First-principles data

GeSi₃ (R3m) / DFT-r2SCAN / mean atomic volume 20.7 Å³/atom
TlBi (Pm3̄m), P = 1 GPa / revPBE+D3(BJ) / mean atomic volume 28.9 Å³/atom
Au2Mg (I4/mmm) / MACE-MPA-0 (machine-learned potential) / mean atomic volume 18.2 Å³/atom
Co₃Pd (P3̄m1), -1.5% [0001] uniaxial strain / MEAM (force field) / mean atomic volume 12.1 Å³/atom
MoC (P63/mmc), at 10 GPa / DFT-PBEsol / mean atomic volume 10.0 Å³/atom
SnSi₃O₈ (Fmm2), P = 1 GPa / WC / mean atomic volume 20.0 Å³/atom
MgF2 (Pbcn) / PBE+D3(BJ) / mean atomic volume 11.1 Å³/atom [experiment: MgF2 (P42/mnm): volume 10.73 Å³/atom (diffraction)]
CsCl-type iron monoaluminide / DFT-PBE / mean atomic volume 12.0 Å³/atom [experiment: volume 12.32 Å³/atom (diffraction)]
Ta₄WVC₆ (P3m1) / rev-vdW-DF2 / mean atomic volume 10.6 Å³/atom
SiGe3C4 (P-43m), +3% biaxial strain in the (111) plane / DFT (LDA) / mean atomic volume 11.9 Å³/atom
Mg₃Au (P6₃/mmc) / DFT-PBE / mean atomic volume 20.5 Å³/atom [experiment: volume 19.72 Å³/atom (diffraction)]
TaNbV₂O₁₀ (Amm2), +1% (001) biaxial strain / SevenNet-l3i5+D3(BJ) (machine-learned potential) / mean atomic volume 16.2 Å³/atom
rock-salt aluminum nitride / DFT (LDA) / mean atomic volume 8.1 Å³/atom [experiment: AlN (P63mc): volume 10.43 Å³/atom (diffraction)]
RuRe₄ (I4/mmm), P = 3 GPa / DFT-PBE / mean atomic volume 14.6 Å³/atom
TiBiFe₂O₆ (R3), +2% (0001) biaxial strain / CHGNet 0.3.0 (machine-learned potential) / mean atomic volume 12.3 Å³/atom
MgZn3Se4 (Cm) / DFT-PBE / mean atomic volume 24.5 Å³/atom